Calculations on Ga₃PAs₂ (P6₃mc, hexagonal) with DFT-PBEsol yield an a-axis length of 3.937 Å, a lattice parameter c of 19.48 Å, a volumetric mass density of 4.953 g/cc and an average nearest-neighbor distance of 2.402 Å.

Experiment gives unstrained CuSe (klockmannite (α), P63/mmc) a density of 5.99 g/cm³. Experiment gives unstrained CuSe (α, klockmannite, P63/mmc) a = 3.939, c = 17.25 Å (sub-cell, X-ray diffraction). Calculations on klockmannite copper(II) selenide (P6₃/mmc, hexagonal) (+1.6% biaxial strain in the (0001) plane) with DFT-PBEsol yield an a-axis length of 4.024 Å, a lattice parameter c of 17.06 Å, a volumetric mass density of 5.934 g/cc, an average nearest-neighbor distance of 2.378 Å, a smallest first-neighbour distance of copper of 2.323 Å and a longest Cu bond length in the first coordination shell of 2.436 Å.

Calculations on NiAgIn (P3m1, trigonal) (-2% uniaxial strain along [1-100]) with DFT-PBEsol yield an a-axis length of 4.381 Å, a lattice parameter c of 5.539 Å, a volumetric mass density of 9.980 g/cc, an average nearest-neighbor distance of 2.669 Å, a smallest first-neighbour distance of nickel of 2.647 Å and a longest Ni bond length in the first coordination shell of 3.280 Å.

With DFT-PBEsol, we obtain for AgIn (R3̄m, rhombohedral) an a-axis length of 3.169 Å, a lattice parameter c of 13.82 Å, a volumetric mass density of 9.231 g/cc, an average nearest-neighbor distance of 2.942 Å, a smallest first-neighbour distance of indium of 2.942 Å and a longest In bond length in the first coordination shell of 3.169 Å.

With DFT (LDA), we obtain for ZnTiWO₆ (Cm, monoclinic) an a-axis length of 9.495 Å, a cell length b of 3.697 Å, a lattice parameter c of 6.363 Å, a volumetric mass density of 6.405 g/cc, an average nearest-neighbor distance of 1.822 Å and an interaxial angle β in the conventional cell of 114.2 °.

With PBE+D3(BJ), we obtain for Mg₂CaHgO₄ (R3m, rhombohedral) (at 10 GPa) an a-axis length of 3.118 Å, a lattice parameter c of 31.29 Å, a volumetric mass density of 6.681 g/cc, an average nearest-neighbor distance of 2.180 Å, a smallest first-neighbour distance of oxygen of 2.085 Å and a longest O bond length in the first coordination shell of 2.385 Å.

Calculations on Zr₃Ta₅C₈ (R3̄m, rhombohedral) (+1.6% uniaxial strain along [0001]) with DFT-PBEsol yield an a-axis length of 3.181 Å, a lattice parameter c of 63.82 Å, a volumetric mass density of 11.36 g/cc, an average nearest-neighbor distance of 2.249 Å, a smallest first-neighbour distance of tantalum of 2.229 Å and a longest Ta bond length in the first coordination shell of 2.243 Å.

Calculations on Ba₃Zr₂O₇ (I4/mmm, tetragonal) with DFT-PBE yield an a-axis length of 4.228 Å, a lattice parameter c of 21.93 Å, a volumetric mass density of 5.984 g/cc and an average nearest-neighbor distance of 2.274 Å.

As measured, unstrained MgGeN2 (Pna21) has a density of 4.41 g/cm³ (X-ray density, X-ray powder diffraction). With DFT-PBE, we obtain for MgGeN₂ (magnesium germanium nitride) (P3m1, trigonal) (+1.6% uniaxial strain along [0001]) an a-axis length of 3.236 Å, a lattice parameter c of 5.504 Å, a volumetric mass density of 4.157 g/cc, an average nearest-neighbor distance of 1.902 Å and a strain averaged over the two transverse directions of -0.274 %.

In experiments on ScN (Fm-3m), a = 4.498 Å (powder X-ray diffraction) and the density is 4.2 g/cm³. With DFT-PBE, we obtain for rock salt scandium nitride (Fm3̄m, cubic) an a-axis length of 4.511 Å, a volumetric mass density of 4.267 g/cc and an average nearest-neighbor distance of 2.255 Å.

With DFT-r2SCAN, we obtain for LaPbAlTiO₆ (I4̄m2, tetragonal) an a-axis length of 5.461 Å, a lattice parameter c of 7.722 Å, a volumetric mass density of 7.455 g/cc and an average nearest-neighbor distance of 2.075 Å.

Calculations on CaCoNiP2 (I-4m2) (+1.2% uniaxial strain along [001]) with DFT-PBEsol yield an a-axis length of 3.826 Å, a lattice parameter c of 9.468 Å, a volumetric mass density of 5.263 g/cc, an average nearest-neighbor distance of 2.387 Å, a smallest first-neighbour distance of calcium of 2.957 Å and a longest Ca bond length in the first coordination shell of 3.043 Å.

With DFT-PBE, we obtain for HfSi₄CGe₄ (R3m, rhombohedral) an a-axis length of 3.742 Å, a lattice parameter c of 48.96 Å, a volumetric mass density of 4.978 g/cc and an average nearest-neighbor distance of 2.274 Å.

With DFT-PBEsol, we obtain for SrZrRu6Si4 (P6/mmm) (at 8 GPa) an a-axis length of 5.400 Å, a lattice parameter c of 7.184 Å, a volumetric mass density of 8.214 g/cc, an average nearest-neighbor distance of 2.488 Å, a smallest first-neighbour distance of ruthenium of 2.351 Å and a longest Ru bond length in the first coordination shell of 2.700 Å.

With DFT-r2SCAN, we obtain for AuAg₂Cu₂In₇ (P2, monoclinic) (-2% biaxial strain in the (001) plane) an a-axis length of 5.268 Å, a cell length b of 9.415 Å, a lattice parameter c of 5.794 Å, a volumetric mass density of 9.143 g/cc, an average nearest-neighbor distance of 2.764 Å and a smallest first-neighbour distance of gold of 2.851 Å.

Calculations on NiCo₃Si₈ (Cmmm, orthorhombic) (+0.8% biaxial strain in the (010) plane) with DFT-PBE yield an a-axis length of 7.645 Å, a cell length b of 10.64 Å, a lattice parameter c of 3.826 Å, a volumetric mass density of 4.908 g/cc, an average nearest-neighbor distance of 2.318 Å and a smallest first-neighbour distance of cobalt of 2.313 Å.

With PBE+U, we obtain for V₅MnO₉F₃ (Amm2, orthorhombic) an a-axis length of 9.188 Å, a cell length b of 6.327 Å and a lattice parameter c of 7.049 Å.

Calculations on HfNi₄Ge₂ (P4₂/mnm, tetragonal) with DFT-PBE yield an a-axis length of 7.009 Å and a lattice parameter c of 3.802 Å.

Calculations on Na₂LiS₃ (Amm2, orthorhombic) (+2% biaxial strain in the (001) plane) with DFT-PBEsol yield an a-axis length of 5.260 Å, a cell length b of 12.99 Å, a lattice parameter c of 7.241 Å, a volumetric mass density of 2.002 g/cc, an average nearest-neighbor distance of 2.458 Å and a smallest first-neighbour distance of sulfur of 2.138 Å.

With DFT-PBE, we obtain for Sr₂HfRuO₆ (P4/mmm, tetragonal) (at 10 GPa) an a-axis length of 3.972 Å, a lattice parameter c of 7.986 Å, a volumetric mass density of 7.260 g/cc, an average nearest-neighbor distance of 2.137 Å, a smallest first-neighbour distance of strontium of 2.775 Å and a longest Sr bond length in the first coordination shell of 2.857 Å.

When Ge (P63/mmc) is measured, a = 3.986, c = 6.577 Å (nanostructure, synchrotron X-ray diffraction). When Ge (α, Fd-3m) is measured, the density is 5.32 g/cm³. With DFT-PBEsol, we obtain for hexagonal-diamond germanium an a-axis length of 3.999 Å, a lattice parameter c of 6.593 Å, a volumetric mass density of 5.282 g/cc, an average nearest-neighbor distance of 2.453 Å, a smallest first-neighbour distance of germanium of 2.453 Å and a longest Ge bond length in the first coordination shell of 2.467 Å.

With DFT-PBEsol, we obtain for NaAgB₂Se₄ (I422, tetragonal) (at 8 GPa) an a-axis length of 6.868 Å, a lattice parameter c of 5.453 Å, a volumetric mass density of 6.046 g/cc, an average nearest-neighbor distance of 2.221 Å, a smallest first-neighbour distance of silver of 2.727 Å and a longest Ag bond length in the first coordination shell of 2.925 Å.

With PBE+D3(BJ), we obtain for W2MoReS8 (P-6m2) an a-axis length of 3.149 Å, a lattice parameter c of 24.08 Å, a volumetric mass density of 7.277 g/cc and an average nearest-neighbor distance of 2.403 Å.

Calculations on AlGa₃O₆ (Cm, monoclinic) (-1% biaxial strain in the (010) plane) with DFT-PBEsol yield an a-axis length of 12.03 Å, a cell length b of 3.024 Å, a lattice parameter c of 5.719 Å, a volumetric mass density of 5.464 g/cc, an average nearest-neighbor distance of 1.849 Å and a smallest first-neighbour distance of oxygen of 1.824 Å.

With DFT-PBEsol, we obtain for GaAlAs₂ (Cm, monoclinic) (-0.8% uniaxial strain along [100]) an a-axis length of 13.23 Å, a cell length b of 4.028 Å, a lattice parameter c of 6.976 Å, a volumetric mass density of 4.470 g/cc, an average nearest-neighbor distance of 2.453 Å and a smallest first-neighbour distance of aluminum of 2.449 Å.

With DFT-r2SCAN, we obtain for GeSc2Se2Te2 (I-4m2) (-3.6% biaxial strain in the (001) plane) an a-axis length of 5.569 Å, a lattice parameter c of 11.11 Å, a volumetric mass density of 5.549 g/cc, an average nearest-neighbor distance of 2.757 Å, a smallest first-neighbour distance of germanium of 2.787 Å and a longest Ge bond length in the first coordination shell of 2.838 Å.

With DFT-r2SCAN, we obtain for GaAlAsP (Cm, monoclinic) (+1.5% uniaxial strain along [100]) an a-axis length of 6.923 Å, a cell length b of 11.76 Å, a lattice parameter c of 6.828 Å, a volumetric mass density of 3.866 g/cc, an average nearest-neighbor distance of 2.395 Å and a smallest first-neighbour distance of gallium of 2.376 Å.

With DFT-PBE, we obtain for Ge₃Si₅C₄ (P3m1, trigonal) (at 4.5 GPa) (remark: doubtful: the k-mesh, or the interpolation on it, may be too coarse) an a-axis length of 3.334 Å, a lattice parameter c of 17.64 Å, a volumetric mass density of 3.973 g/cc, an average nearest-neighbor distance of 1.993 Å, a smallest first-neighbour distance of silicon of 1.868 Å and a longest Si bond length in the first coordination shell of 2.361 Å.

With DFT-PBEsol, we obtain for W₃MoO₁₂ (P4, tetragonal) an a-axis length of 5.239 Å, a lattice parameter c of 7.882 Å, a volumetric mass density of 6.443 g/cc, an average nearest-neighbor distance of 1.827 Å, a smallest first-neighbour distance of tungsten of 1.753 Å and a longest W bond length in the first coordination shell of 1.904 Å.

Calculations on Zn5S4Se (R3m) (+2% uniaxial strain along [0001]) with DFT-PBEsol yield an a-axis length of 3.807 Å, a lattice parameter c of 47.94 Å, a volumetric mass density of 4.422 g/cc, an average nearest-neighbor distance of 2.343 Å, a smallest first-neighbour distance of selenium of 2.402 Å and a longest Se bond length in the first coordination shell of 2.460 Å.

Experimentally, NbSn2 (Fddd) has a = 5.648, b = 9.86, c = 19.127 Å (diffraction, on the paper's own axes) and a density of 8.08 g/cm³. With DFT-PBEsol, we obtain for NbSn₂ (Fddd, orthorhombic) an a-axis length of 5.626 Å, a cell length b of 9.812 Å, a lattice parameter c of 19.06 Å, a volumetric mass density of 8.342 g/cc, an average nearest-neighbor distance of 2.870 Å and a smallest first-neighbour distance of niobium of 2.829 Å.

Calculations on AlInN₂ (P4/mmm, tetragonal) (at 3 GPa) with DFT-PBE yield an a-axis length of 3.133 Å, a lattice parameter c of 4.427 Å, a volumetric mass density of 6.490 g/cc, an average nearest-neighbor distance of 2.214 Å and an avg. NN distance at the Al site (6 neighbors) of 2.215 Å.